[PBE+D3(BJ)] ZnO (space group P4/nmm) (remark: without LO-TO splitting): top zone-centre optical mode = 563 cm-1 [experiment: ZnO (P63mc): highest zone-centre phonon 551.7 cm⁻¹ (single crystal, 10 K, inelastic neutron scattering)]